First-principles data

| Compound | Symmetry | Case | Functional | Remark | Result | experiment |
|---|---|---|---|---|---|---|
| BaAg2Sn2 | I4/mmm | (100) in-plane biaxial strain of -1.5% | hybrid DFT (HSE06) | - | electronic density of states near the Fermi level (within about 0.2 eV) 0.334 states/eV per atom; total energy per atom referenced to zero strain 4.092 meV per atom; average in-plane stress (σ_xx + σ_yy)/2 (tensile > 0) -1.668 GPa | - |
| chalcopyrite copper gallium telluride | - | uniaxial strain ε = +1.5% along [110] | MACE-MPA-0+D3(BJ) (machine-learned potential) | without LO-TO splitting | top zone-centre optical mode 203 1/cm | - |
| CaAs3 | C2/m | - | PET-MAD-S 1.6 (machine-learned potential) | - | lowest Γ-point phonon frequency excluding acoustic modes (imaginary reported as negative) 42.75 1/cm | - |
| ordered Mg0.25Zn0.75O | P-43m | uniaxial strain ε = -1.5% along [001] | DFT (r2SCAN) | - | calculated smallest valence-to-conduction band gap at the same k-point 1.794 eV | Mg0.25Zn0.75O (alloy, P63mc): band gap = 3.83 eV (film, optical absorption) |
| Ta2TiNb3 | R-3m | - | hybrid DFT (HSE06) | without LO-TO splitting | top zone-centre optical mode 358 1/cm | - |
| Zr6PtSb2 | P-62m | - | SevenNet-l3i5 (machine-learned potential) | without LO-TO splitting | top zone-centre optical mode 207 1/cm | - |
| V2Pd8NiRu | C2/m | ε = +2.4% along [010], all other strain components zero | DFT (PBEsol) | - | electronic density of states near the Fermi level (within about 0.4 eV) 1.121 states/eV per atom; total energy per atom referenced to zero strain 8.084 meV per atom; σ (uniaxial, tension positive) 7.459 GPa | - |
| n = 2 Ruddlesden–Popper Sr3Ti2O7 | - | (001) in-plane biaxial strain of +0.8% | DFT (r2SCAN) | - | lowest Γ-point phonon frequency excluding acoustic modes (imaginary reported as negative) 15.79 1/cm; average ε_∞ 4.897; static refractive index n(0) averaged over directions 2.213; birefringence Δn (n_e − n_o) -0.036 | unstrained Sr3Ti2O7 (I4/mmm): electronic permittivity = 4.7 (powder, infrared reflectivity fit) |
| ordered InPSTe2.5Se0.5 | P1 | uniaxial strain ε = +1% along [010] | DFT (r2SCAN) | doubtful: two programs disagree under PBEsol | c lattice constant 8.711 Å | - |
| TiW2 | Fd-3m | - | DFT (r2SCAN) | - | electron-phonon coupling constant λ 0.212; mean free path of electrons at 300 K 16.97 nm | - |
| Rb2LiTeH | P4/mmm | - | DFT-LDA | - | electron effective mass m* 0.48 m_0 | - |
| BaPdGa | P-6m2 | - | hybrid DFT (HSE06) | without LO-TO splitting | top zone-centre optical mode 169 1/cm | - |
| ordered Ta0.5Nb0.5PtS3Se | Cm | - | HSE06+D3(BJ) | - | ΔE_f -0.74 eV/atom | - |
| Ag2ZnSiSe3S | Pmn2_1 | - | DFT (r2SCAN) | - | electron effective mass m* 0.16 m_0 | - |
| BaAl | Pm-3m | - | DFT (PBEsol) | - | electronic density of states near the Fermi level (within about 0.2 eV) 0.922 states/eV per atom; mean magnitude of the group velocity on the Fermi surface 4.316 10⁵ m/s | - |
| Hf2TiPt9 | P-3m1 | - | r²SCAN+rVV10 | - | volume per atom 15.6 A^3/atom | - |
| SrCaSn3O8 | Cm | - | r²SCAN+D3(BJ)-ATM | - | electron effective mass m* 0.37 m_0 | - |
| Mg5SSeTe3 | R3m | +1.6% uniaxial strain along [0001] | DFT (r2SCAN) | - | average lateral strain -0.441 % | - |
| NbCo2 | Immm | - | r²SCAN+SOC | - | electronic density of states near the Fermi level (within about 0.2 eV) 1.028 states/eV per atom; largest on-site spin moment 1.385 μB; largest orbital moment magnitude on any atom 0.073 μB | - |
| Ga2SiS | I-42d | - | PET-OMat-S (machine-learned potential) | - | K_0 60 GPa | - |
| Tl3In2Cl2Br3 | Cm | - | hybrid DFT (HSE06) | without LO-TO splitting | top zone-centre optical mode 116 1/cm | - |
| Mo2CSi | Imm2 | - | PET-MAD-S 1.6 (machine-learned potential) | without LO-TO splitting | top zone-centre optical mode 588 1/cm | - |
| NaInZrF6 | P312 | - | hybrid DFT (HSE06) | - | K_0 20 GPa | - |
| MgHgZnS3 | Cm | - | DFT (PBEsol) | - | ΔE_f -0.81 eV/atom | - |
| MnSeF | P3m1 | - | PBEsol+DMFT | - | long-time d-shell moment in the paramagnet (maximum over sites) 4.514 μB; largest instantaneous d-electron local moment 4.578 μB | - |
| SnPt3S4Se2Te2 | P1 | - | HSE06+D3(BJ) | - | electronic density of states near the Fermi level (within about 0.4 eV) 0.108 states/eV per atom; energy of mixing ΔE_mix (reference states: Pt2S2SeTe and Sn2S2SeTe, both in space group Cm) -14.34 meV per atom | - |
| Ca4NPTe | Cmcm | - | MACE-MPA-0 (machine-learned potential) | - | volume per atom 24.5 A^3/atom | - |
| Au2AgZn | P4/mmm | at 12 GPa | PET-OMAD-S (machine-learned potential) | - | lowest Γ-point phonon frequency excluding acoustic modes (imaginary reported as negative) 75.97 1/cm | - |
| L12 Pt3Sn | Pm-3m | -0.5% biaxial strain in the (111) plane | MACE-MPA-0 (machine-learned potential) | - | total energy per atom referenced to zero strain 0.648 meV per atom; average in-plane stress (σ_xx + σ_yy)/2 (tensile > 0) -1.257 GPa | - |
| Ge5C | P21 | +1.5% uniaxial strain along [010] | hybrid DFT (HSE06) | - | volume per atom 17.2 A^3/atom | - |
| ordered Cd0.2Hg0.8S0.2Te0.8 | Imm2 | - | r²SCANh | - | volume per atom 33.0 A^3/atom | - |
| ordered In0.25Ga0.25Al0.5N | Amm2 | (001) in-plane biaxial strain of -0.5% | hybrid DFT (HSE06) | - | calculated band-gap energy 2.90 eV | - |